HfSb2O6 (P3, trigonal) | r2SCAN+D4 | volume: 14 Å³ per atom
TiMoB2O8 (Pmma), no spin | r²SCAN | volume: 8 Å³ per atom
BiSBr (Pmmn), no spin | r2SCAN+rVV10 | volume: 30 Å³ per atom; vs lab value: BiSBr (Pnma): volume = 26.00 Å³/atom (diffraction)
columbite titanium dioxide | r2SCAN+rVV10 | volume: 10 Å³ per atom; vs lab value: TiO2 (P42/mnm): volume = 10.39 Å³/atom (diffraction)